- Bi2RuAlO6 (#225), under 6 GPa pressure: PBE DOS within ~0.2 eV of EF 0.437 states/eV per atom, spin polarization P close to the Fermi level -9.87 %
- KSnSb (#186): PET-OMAD-S (machine-learned potential) (remark: without LO-TO splitting) highest-frequency Γ mode without LO–TO splitting 169 cm^-1
- Cr6RuCoN2 (#123): RPBE DOS within ~0.2 eV of EF 1.284 states/eV per atom, spin polarization P close to the Fermi level 7.05 %, largest single-site spin moment (m_max) 1.143 μ_B
- InGa3N4 (P63mc): PBE0@PBE calculated lowest direct band-gap energy E_dir 2.936 eV; vs experimental value: In0.25Ga0.75N (alloy, wurtzite, P63mc): band gap 2.71 eV (film, spectroscopic ellipsometry)
- Ge5Si9 (#160), uniaxial strain ∥ [0001]: +1.5%: Tersoff (force field) E_strain 2.367 meV/atom, uniaxial stress σ (positive in tension) 2.414 GPa
- HSnPO3, 2D sheet, +2.25% in-plane uniaxial strain perpendicular to the shortest lattice vector, other dimensions fixed: r²SCAN (remark: doubtful) average electron effective mass 2.12 mₑ
- AlInAs2 (P4/mmm): PBEsol DOS within ~0.2 eV of EF 0.350 states/eV per atom, mean Fermi velocity ⟨vF⟩ 9.536 10⁵ m/s
- Sn3Ge2C (#156), (0001) in-plane biaxial strain of -2.4%: rev-vdW-DF2 out-of-plane strain normal to (0001) 0.644 %
- ordered ZnS0.5Se0.5 (#160), uniaxial strain ∥ [1-100]: +2.25%: Stillinger-Weber (force field) E_strain 2.811 meV/atom, uniaxial stress σ (positive in tension) 1.865 GPa
- TaWSSe3 (#156), ε_biax = +1.5% in the (0001) plane, all other strains zero: PBE DOS within ~0.2 eV of EF 0.443 states/eV per atom
- ordered GaTe0.5Se0.5 (#160): rVV10 volume 29 Å³/atom
- ordered In0.75Ga0.25Te0.875S0.125 (#38), uniaxial strain ∥ [100]: -1%: PBEsol calculated band gap 0.0 eV
- 2H-CuAlO2 (P63/mmc), -3.6% biaxial strain in the (0001) plane, other dimensions held: PET-OMat-S (machine-learned potential) min. optical phonon freq. at Γ (imag. as negative) 67.41 cm^-1
- ordered K1.5Na0.5TeO4 (#164): LAK calculated lowest direct band-gap energy E_dir 3.294 eV
- Ni (P63/mmc), spins ferromagnetic: r²SCAN magnetization M 0.7 μ_B/atom; vs experimental value: Ni (fcc, Fm-3m): saturation moment per atom 0.604 μB
- Sr2NbTiO6 (#87): PBE (remark: doubtful) ⟨d⟩ from the Nb site to its 6 NNs 2.015 Å